Simulation summary

According to revPBE, monoclinic BaSr<sub>2</sub>CdFe<sub>2</sub>O<sub>6</sub> in Cm has a net moment of 0.55 μB per atom. According to r2SCAN+D3(BJ)-ATM, a sheet of Bi3SbTe6 in Cm (1 layer) (remark: doubtful: it includes the strain energy of another functional's geometry) has an energy of formation of -0.18 eV per atom. At the PET-OMat-S (machine-learned potential) level, orthorhombic Ag<sub>2</sub>NiSn(100) surface in Pmn2<sub>1</sub> (9.1 Å thick film) shows a surface energy of 0.69 J/m². At the DFT-LDA level, Ge on the Si site in orthorhombic Ta<sub>2</sub>Si in Ibam (-1% biaxial strain in the (100) plane, 1/8 doping) shows a density of states within about 0.4 eV of the Fermi level of 0.586 states/eV per atom. According to DFT-LDA, neutral Sn on the Zr site in monoclinic ZrSnS<sub>4</sub> in Pc (relative to the pure elements, supercell of 24 atoms) (remark: doubtful: it includes the strain energy of another functional's geometry) has a defect formation energy of 4.49 eV. At the PBE+D3(BJ) level, Bi on the Se site (next to 2 Sn and 1 Zr) in monoclinic ZrSnSe<sub>4</sub> in P2/m (1-in-16 replacement) shows a lattice constant a of 5.880 Å, a lattice constant b of 3.769 Å, a lattice constant c of 6.938 Å, a mean distance from the doped site to its 3 nearest neighbours of 3.098 Å and a change in volume per atom of 1.876 %. According to LAK, orthorhombic GeSiO<sub>4</sub>(100) surface in Pmn2<sub>1</sub> (8.4 Å thick film) (remark: doubtful: it includes the strain energy of another functional's geometry) has a surface energy of 2.25 J/m². At the GGA-PBE level, the (10-10) surface of InAlS3 in R-3 (3.7 Å film) shows a surface energy of 0.11 J/m². According to DFT-LDA, triclinic YTaBr<sub>5</sub>Cl<sub>3</sub> in P1 (remark: doubtful: it includes the strain energy of another functional's geometry) has an energy of mixing from YTaCl8 and YTaBr8 in the P2 structure of 2.322 meV/atom. At the r2SCAN+D3(BJ) level, an atomically thin sheet of rhombohedral InSbSeTe<sub>2</sub> in R3m (1L nanosheet) shows a mean electron mass of 0.30 electron masses. According to GGA-PBE, HfTiNbN3 in C2 has a density of states within about 0.4 eV of the Fermi level of 0.375 states/eV per atom. At the PBE+D3(BJ) level, VSn2PtS8 in P2 (remark: doubtful: the cell's symmetry or starting geometry may have kept it from a lower structure) shows a density of states within about 0.4 eV of the Fermi level of 0.360 states/eV per atom. According to r²SCAN, Bi substituting for S (site 4 of 4) in Sn4S5TeSe2 in Cm (1 in 10) has a density of states within about 0.4 eV of the Fermi level of 0.191 states/eV per atom. According to GGA-PBEsol, Heusler FeCo<sub>2</sub>Ge(110) surface in Fm-3m (4.0 Å thick film) (remark: doubtful) has a density of states within about 0.2 eV of the Fermi level of 0.887 states/eV per atom. At the PW91 level, orthorhombic Ni<sub>3</sub>GeSi<sub>2</sub>(001) surface in Pmmn (14.3 Å thick film) shows a computed band gap of 0.00 eV. At the r²SCAN level, PtPd3Si4 in Cmc21 shows a density of states within about 0.4 eV of the Fermi level of 0.252 states/eV per atom. According to GGA-PBE, w-BN(10-10) surface in P6<sub>3</sub>mc (8.8 Å thick film) has an electron affinity of 2.58 eV. In the lab, BN (cubic, F-43m) shows an electron affinity of -0.3 eV. At the GGA-PBE level, neutral H at an interstitial site in low cristobalite (SiO<sub>2</sub>) (24-atom supercell) shows a net spin moment of the cell of 1 μB and a largest spin moment on one atom of 0.380 μB. According to GGA-PBEsol, tetragonal ZrTaC<sub>2</sub>(110) surface in P4/mmm (6.9 Å thick film) has a density of states within about 0.2 eV of the Fermi level of 0.280 states/eV per atom. At the r²SCAN level, the (010) surface of monoclinic KO3Cl in P21/m (11.2 Å film) shows a surface energy of 0.24 J/m². At the GGA-PBEsol level, the (11-20) surface of wurtzite InN in P63mc (3.6 Å film) (remark: doubtful: it includes the strain energy of another functional's geometry) shows a surface energy of 1.16 J/m². At the B3LYP level, 2H-WS2 in P63/mmc shows a computed widest gap near the Fermi level of 1.999 eV and a computed gap between filled and empty levels of 1.999 eV. Measurements on WS2 (P63/mmc) find a band gap of 1.4 eV (bulk, indirect). According to rev-vdW-DF2, an atomically thin sheet of rhombohedral C in R-3m (layer count 2) (remark: doubtful) has a work function of 4.43 eV. In experiments on C (graphene, P63/mmc), the work function is 4.34 eV (monolayer, film). According to GGA-PBE, Pb on the Al site (site 3 of 3) in monoclinic GaAl<sub>3</sub>B<sub>2</sub>N<sub>6</sub> in Cm (1-in-9 replacement) has a net spin moment of the cell of 1 μB and a largest spin moment on one atom of 0.137 μB. At the PBE+D3(BJ) level, an atomically thin sheet of 4H-GaSe (layer count 3) shows a mean distance to the nearest neighbour of 2.468 Å, a height between the outermost atoms of 20.77 Å and a mean spacing of the layers of 7.968 Å. According to GGA-PBEsol, tetragonal Zn<sub>5</sub>SeTe<sub>4</sub> in I-4 has a hole mass (harmonic mean over directions) of 0.190 m_e, a shear modulus (Hill average) of 24.91 GPa, a Young's modulus (Hill average) of 64.48 GPa, an elastic constant C11 of 79.67 GPa and an elastic constant C12 of 34.91 GPa. At the GGA-PBEsol level, In8AlGaP2As8 in Pm (remark: doubtful: it includes the strain energy of another functional's geometry) shows an energy of formation of -0.21 eV per atom. According to GGA-PBEsol, monoclinic In<sub>3</sub>Ga<sub>2</sub>P<sub>3</sub>As<sub>2</sub> in Cm has a volume of 24.7 Å³ per atom. According to GGA-PBE, monoclinic TiMo<sub>2</sub>IrO<sub>8</sub> in P2/m has a computed band gap of 0.00 eV. At the LAK level, Ga on the Ge site in hexagonal Ge<sub>3</sub>Si<sub>3</sub>N<sub>8</sub> in P-6 (1-in-6 replacement) (remark: doubtful: the moment doesn't fit the electron count, so bands are partly filled on this k-mesh) shows a net spin moment of the cell of 0.776 μB and a largest spin moment on one atom of 0.269 μB. At the r2SCAN+D3(BJ) level, an atomically thin sheet of rhombohedral PbHgTe<sub>2</sub> in R3m (1L nanosheet) shows an ionization potential of 5.43 eV. At the PBE+D3(BJ) level, the (11-20) surface of GaAlSb2 in R3m (6.5 Å film) (remark: doubtful: it includes the strain energy of another functional's geometry) shows a surface energy of 0.76 J/m².